sphalerite-type cadmium selenide by LDA → calculated widest gap near the Fermi level 0.308 eV, calculated gap between filled and empty levels 0.308 eV; vs experimental value: band gap 1.7 eV (zincblende, 300 K)
Al7PAs6 (R3m), neutral vacant As site (site 6 of 6), 42-atom supercell by HSE03 (remark: doubtful) → calculated widest gap near the Fermi level 0.841 eV
Al8P3As4Sb (Pm), neutral vacant P site (site 2 of 3), 64-atom supercell by LDA → calculated widest gap near the Fermi level 0.231 eV, calculated gap between filled and empty levels 0.000 eV
RbK2IrH6 (Fm-3m), neutral vacant H site, 30-atom supercell by DD-RSH-CAM → calculated widest gap near the Fermi level 2.514 eV, calculated gap between filled and empty levels 2.514 eV, net spin moment of the cell 1 μB, largest spin moment on one atom 0.386 μB
MgZn2O3 (Amm2), neutral vacant Mg site (site 2 of 2), 24-atom supercell by PBE0 (remark: doubtful: the moment doesn't fit the electron count, so bands are partly filled on this k-mesh) → calculated widest gap near the Fermi level 1.829 eV, calculated gap between filled and empty levels 0.000 eV, net spin moment of the cell 1.5 μB, largest spin moment on one atom 0.533 μB; vs experimental value: MgZn2O3 (alloy, P63mc): band gap 3.99 eV (film, optical transmission)
BaSi2-type strontium digermanide, neutral vacant Ge site (site 2 of 3), 24-atom supercell by HSE06 → calculated widest gap near the Fermi level 0.320 eV, calculated gap between filled and empty levels 0.320 eV, net spin moment of the cell 2 μB, largest spin moment on one atom 0.168 μB
Rb2CdZnF6 (Fm-3m), In dopant on a Cd site, on 1 of 4 sublattice sites by r2SCAN → calculated widest gap near the Fermi level 3.197 eV, calculated gap between filled and empty levels 0.000 eV
Hg5O4Cl2 (Ibam), N dopant on an O site, on 1 of 16 sublattice sites by HSE06 → calculated widest gap near the Fermi level 1.535 eV, calculated gap between filled and empty levels 1.535 eV, net spin moment of the cell 1 μB, largest spin moment on one atom 0.772 μB